Calculated properties

With optPBE-vdW, we obtain for Ge2 Mo1 Ti2 Zr1 (space group P4mm) an electronic DOS in a window of about ±0.2 eV centered on the Fermi energy of 0.675 states/eV per atom.
Calculations on ordered Ti₀.₂₅Zr₀.₇₅S₀.₂₅Se₁.₇₅ (space group P3m1) (-0.5% biaxial strain in the (0001) plane) with HSE06+D3 yield a lattice constant a of 3.688 Å, a cell length c of 24.95 Å, a ρ of 5.122 g/cm^3, an average nearest-neighbour interatomic distance of 2.624 Å, a d_min(Se–first shell) of 2.574 Å and a distance from selenium to the furthest atom in its first coordination sphere of 2.679 Å.
Calculations on Al2 B2 Ca1 O7 (space group R32) (at 4 GPa) with MACE-MPA-0 (machine-learned potential) yield an atomic volume of 13.0 Å^3/atom.
Calculations on Au1 Co3 Fe1 Ti1 (space group R3m) with TM (remark: doubtful) yield a total magnetic moment per atom of 1.01 μB/atom.
With DFT (PBEsol), we obtain for L12 Ag₃In (+3.6% shear strain between [110] and [001]) an electronic DOS in a window of about ±0.2 eV centered on the Fermi energy of 0.295 states/eV per atom, a mean Fermi speed of 12.15 10⁵ m/s and a shearing stress of 1.079 GPa.
With AM05, we obtain for Nb1 O4 Y1 (space group P2/c) (at 2.5 GPa) an atomic volume of 11.9 Å^3/atom. Experimentally, Nb1 O4 Y1 (C2/c) at ambient pressure has a volume of 12.36 Å³/atom (diffraction).
With hybrid DFT (HSE06), we obtain for TiAgZn (space group P-6m2) a θD from the mean sound velocity of 297.6 K.
With RS-DDH, we obtain for orthorhombic tridymite (SiO₂) (space group C222₁) (at 1.5 GPa) a calculated minimum direct band gap of 10.23 eV. Experiment gives SiO2 (P42/mnm) at ambient pressure an optical gap of 8.75 eV (single crystal, 290 K, optical absorption threshold).
Calculations on Ga2 O1 Ti6 (space group P3̄m1) with DFT (PBEsol) (remark: doubtful: the cell is unstable against strain in DFT) yield a C11 of 91.74 GPa, a C12 of 256.2 GPa, a C13 of 80.42 GPa, a C33 of 277.7 GPa and a C44 of 42.14 GPa.
With GW (G0W0@r2SCAN), we obtain for Be1 K1 Sb1 (space group P6̄m2) a calculated minimum direct band gap of 2.139 eV.
With PET-OMAD-S+D3(BJ) (machine-learned potential), we obtain for La2LuScO6 (space group P21/c) an atomic volume of 13.7 Å^3/atom.
Calculations on ordered SrMg₀.₅Zn₀.₅ (space group R3m) with PET-OMat-S (machine-learned potential) yield a minimum optical phonon frequency ω_min at the Γ point (imaginary modes negative) of 68.69 cm-1.